Calculated properties

Formula; Space group; System; Method; Result; experiment
ScNaS2; No. 166; same cell size and shape as ScInS2; HSE06; computed lowest direct bandgap 3.069 eV; -
CdSb-type zinc monoarsenide; -; -2.4% strain applied along the [010] axis; r2SCAN; "lattice parameter a 5.722 angstrom; lattice constant b 7.067 angstrom; c-axis length 7.597 angstrom; mass density 6.067 g/cc; mean nearest-neighbour distance 2.434 angstrom; shortest As–neighbor distance in the first coordination shell 2.423 angstrom"; ZnAs (Pbca): a = 5.679, b = 7.277, c = 7.559 Å (powder, X-ray diffraction, on the paper's own axes)